L12 AgPt$_3$, +1.6% biaxial strain in the (001) plane
functional: PBEsol
V/N: 15 Å^3/atom
measured: unstrained AgPt3 (Pm-3m): volume 14.83 Å³/atom (diffraction)

ordered Si$_{0.125}$Ge$_{0.875}$ [#121]
functional: PBEsol
lowest zone-center optical phonon frequency (negative if imaginary): 76.09 cm⁻¹

Cd3HgZn2S6 [P3m1]
functional: optB88-vdW
enthalpy of formation: -0.7 eV/atom

ilmenite-type MgGeO3 [R-3]
functional: HSE06+D3(BJ)
calculated minimum direct energy gap: 5.739 eV
measured: MgGeO3 (Pbca): optical gap 5.68 eV (polycrystal, 295 K, diffuse reflectance)

tetragonal CuSrO$_2$
functional: MGGAC
calculated E$_{gap}$: 0.0 eV
measured: CuSrO2 (phase not stated): optical gap 1.8 eV

NbV$_3$N$_4$ [#25]
functional: HSE06
remark: doubtful: it includes the strain energy of another functional's geometry
enthalpy of formation: -1.3 eV/atom

Ag$_2$Mg$_2$Ca [#139]
functional: HSE06
enthalpy of formation: -0.2 eV/atom

cubic Laves phase Co$_2$Nb, +3% biaxial strain in the (001) plane, other dimensions held
functional: PBEsol
lowest zone-center optical phonon frequency (negative if imaginary): -79.66 cm⁻¹

BiRb$_2$CsF$_6$ [#146], -1% biaxial strain in the (0001) plane
functional: r2SCAN
remark: without LO-TO splitting
maximum zone-center phonon frequency (no LO-TO splitting): 429 cm⁻¹

FeLiBr$_4$ [#82]
functional: AM05
highest spin magnetic moment among all atomic sites: 3.659 Bohr magnetons

ordered HgS$_{0.25}$Se$_{0.25}$Te$_{0.5}$ [#38]
functional: LDA
calculated E$_{gap}$: 0.0 eV

ordered Sn$_{0.25}$Ge$_{0.5}$Si$_{0.25}$O$_2$ [#12]
functional: LDA
calculated minimum direct energy gap: 2.116 eV

AlRhCl$_6$ [#5]
functional: HSE06+D3
lowest zone-center optical phonon frequency (negative if imaginary): 120.7 cm⁻¹

SnCdS$_2$ [#123]
functional: LDA
density of states within about 0.4 eV of the Fermi energy: 0.182 states/eV per atom

PdBaO$_3$ [#148]
functional: r2SCAN
m$_e$*: 2.50 m₀

SnLa$_2$Te [#166]
functional: PBEsol
density of states within about 0.2 eV of the Fermi energy: 0.348 states/eV per atom
mean Fermi speed: 3.498 10⁵ m/s
Hill-averaged shear modulus G$_H$: 25.02 GPa
Young's modulus E in the Hill approximation: 64.82 GPa
c$_{11}$: 83.87 GPa
c$_{12}$: 31.78 GPa

TiAuAg2 [I4/mmm], on the lattice of ScAuAg2
functional: PBEsol
calculated E$_{gap}$: 0.0 eV

In$_5$Sb$_3$Te$_3$ [#25]
functional: AM05
remark: doubtful: it includes the strain energy of another functional's geometry
enthalpy of formation: -0.2 eV/atom

Ga$_2$ScLa [#123]
functional: PBEsol
c$_{13}$: 53.92 GPa
c$_{33}$: 117.6 GPa
c$_{44}$: 56.29 GPa
Poisson's ratio (Hill): 0.284

ZnTe [#164]
functional: rev-vdW-DF2
V/N: 29 Å^3/atom
measured: ZnTe (F-43m): volume 28.22 Å³/atom (diffraction)

MoReSn$_2$S$_8$ [#156]
functional: r2SCAN+rVV10
enthalpy of formation: -0.4 eV/atom

ordered LiSn$_{0.5}$Ge$_{0.5}$Se$_{1.5}$S$_{0.5}$ [#8], +0.8% biaxial strain in the (100) plane
functional: PBE0
calculated E$_{gap}$: 2.9 eV

Al$_4$Hf$_2$La [#139]
functional: r2SCAN
mass density: 6.793 g cm⁻³
mean NN distance: 2.841 Å
cell parameter a: 7.179 Å
cell length c: 5.727 Å
mean distance between the hafnium site and the 10 closest atoms: 2.951 Å

Ca$_6$S$_5$Se [#12], at 8 GPa
functional: HSE06
calculated E$_{gap}$: 3.0 eV